Compound	Symmetry	Case	measured	Functional	Remark	Result
CoAg5	Cmmm, orthorhombic	-	-	r²SCAN	not the ground state	volume 16.5 Å³/atom
SrCaF4	P4/mmm, tetragonal	-	-	r²SCAN	without LO-TO splitting	top optical phonon 378 cm-1
LaSc2Si3	P4/mmm, tetragonal	-	-	rMS-RPBEl	-	volume 20.3 Å³/atom
LiCa2PSe	P4/mmm	-3% biaxial strain in the (001) plane	-	GGA-PBEsol	-	lowest optical phonon at the zone centre (negative if imaginary) -77.07 cm⁻¹
HgZn5S3Se3	P3m1, trigonal	-	-	PET-OMat-S+D3(BJ) (machine-learned potential)	-	shear modulus (Hill average) 26.63 GPa; Young's modulus (Hill average) 70.29 GPa; elastic constant C11 105.2 GPa; elastic constant C12 45.41 GPa; elastic constant C13 40.80 GPa; elastic constant C33 120.3 GPa
A15 Fe	-	-	-	GGA-PBEsol	without LO-TO splitting	top optical phonon 371 cm-1
Mg3Zn2O5	Immm, orthorhombic	under 4 GPa pressure	-	HSE06	-	calculated band gap 4.65 eV
FePt2Zn	P4/mmm, tetragonal	-	-	GGA-PBEsol	-	longitudinal speed of sound in a polycrystal 4.666 km/s; transverse speed of sound in a polycrystal 2.416 km/s; elastic Debye temperature 336.4 K
InGaAl2P4	P-42m, tetragonal	[001] axis strained uniaxially by +0.8%	-	HSE06	-	calculated band gap 2.30 eV
InAlP2	R3m, rhombohedral	-	InAlP2 (alloy, F-43m): refractive index 2.9251 (film, at 1735.21 nm, spectroscopic ellipsometry at 1.735 µm)	r²SCAN	-	lowest optical phonon at the zone centre (negative if imaginary) 49.19 cm⁻¹; mean electronic relative permittivity 8.306; long-wavelength refractive index (mean over directions) 2.882
Co4AlIn2Ge	Pmmm, orthorhombic	+4.5% equibiaxial strain in (001)	-	PBEsol+DMFT	-	largest lasting moment of a d shell in the paramagnet 0.427 μB; largest instantaneous moment of a d shell 1.425 μB; mass enhancement of the quasiparticles 1.789
CdSn2I6	C2/m, monoclinic	uniaxial strain ∥ [100]: +1%, transverse dimensions constant	-	rVV10	without LO-TO splitting	top optical phonon 131 cm-1
SiSn	Imm2, orthorhombic	[001] axis strained uniaxially by -4.5%	-	HSE06	-	calculated band gap 0.20 eV
Cd3MgO4	Pmmm, orthorhombic	-	-	GGA-PBEsol	-	energy of formation -1.44 eV/atom
Mg4SbPN6	Cm, monoclinic	-	-	optPBE-vdW	-	mean electron mass 0.33 m_e
cubic BaZrO3	Pm-3m, cubic	-	volume 14.73 Å³/atom (diffraction)	vdW-DF3-opt1	-	volume 14.7 Å³/atom
ZnHgSe2	Cm	-1% uniaxial strain along [001]	-	r²SCAN	-	volume 25.9 Å³/atom
Zn2SnGeAs4	I-4, tetragonal	-	-	SevenNet-l3i5 (machine-learned potential)	-	bulk modulus 55 GPa
Nb2Ru4Mo3	P-3m1, trigonal	-	-	LDA	-	density of states within about 0.2 eV of the Fermi level 1.051 states/eV per atom
FeB	P-6m2	+2.25% biaxial strain in the (11-20) plane	unstrained FeB (Pnma): volume 8.23 Å³/atom (300 K, diffraction)	MS-PBEl	-	volume 8.3 Å³/atom
Li5AgCu4	Cmmm, orthorhombic	[100] axis strained uniaxially by -2.25%	-	rev-vdW-DF2	-	density of states within about 0.2 eV of the Fermi level 0.311 states/eV per atom
La2YScO6	P-6m2, hexagonal	-	-	MACE-MPA-0+D3(BJ) (machine-learned potential)	-	shear modulus (Hill average) 33.73 GPa; Young's modulus (Hill average) 91.58 GPa; elastic constant C11 150.7 GPa; elastic constant C12 104.5 GPa; elastic constant C13 46.37 GPa; elastic constant C33 277.4 GPa
ZnCd5S2Te4	P3m1, trigonal	-	-	PBEsol+D3(BJ)	doubtful: it includes the strain energy of another functional's geometry	energy of formation -0.36 eV/atom
CdIn4As4Se	R3m	-	-	PET-MAD-S 1.6 (machine-learned potential)	-	elastic constant C44 18.42 GPa; Poisson's ratio (Hill average) 0.322; longitudinal speed of sound in a polycrystal 3.862 km/s; transverse speed of sound in a polycrystal 1.978 km/s; elastic Debye temperature 215.9 K